Computed values

Bi2GeO5 (No. 36); DFT-r2SCAN; cell volume per atom: 14.7 Å³/atom [measured: volume 14.46 Å³/atom (diffraction)]
YRhSn (No. 189); DFT-r2SCAN; cell volume per atom: 20.9 Å³/atom
SrTc4As2 (No. 65); DFT-r2SCAN; cell volume per atom: 18.2 Å³/atom
C15 NbBe2; r2SCAN+rVV10; cell volume per atom: 11.6 Å³/atom
HgFe2O4 (No. 227); r2SCAN+U; cell volume per atom: 12.2 Å³/atom
ordered Mg0.2Zn0.8Te (No. 156); DFT-r2SCAN; cell volume per atom: 29.6 Å³/atom
Sb4O5Br2 (No. 14); rev-vdW-DF2; cell volume per atom: 21.1 Å³/atom [measured: volume 20.61 Å³/atom (293 K, diffraction)]
La3Sb2S (No. 164); r2SCAN+rVV10; cell volume per atom: 31.4 Å³/atom